Calculated properties

At the PBEsol level, ordered SrHf0.5Ti0.5O3 (P4/m, no. 83) shows a volume of 13 Å^3/atom.
At the optB88-vdW level, ordered InTe0.5Se0.5 (R3m, no. 160) shows a volume of 34 Å^3/atom.
At the LDA level, ScYO3 (R3c, no. 161) shows a volume of 12 Å^3/atom.
According to PBEsol, Ti2SiPb (P-6m2, no. 187) (under biaxial strain of -1% in the (0001) plane) has a volume of 19 Å^3/atom.
According to PBE+D3(BJ), ordered WS1.5Se0.5 (P3m1, no. 156) has a volume of 18 Å^3/atom.
According to PBEsol, cobalt monosilicide (CoSi) (P4/mmm, no. 123) has a volume of 11 Å^3/atom.
At the PBEsol level, Ti2Mo2CN (I-4m2, no. 119) (pressurized to 3 GPa) shows a volume of 12 Å^3/atom.
As measured, WN (P-6m2) has a volume of 10.23 Å³/atom (diffraction). At the PBE level, tungsten mononitride (WN) (P6_3/mmc, no. 194) shows a volume of 10 Å^3/atom.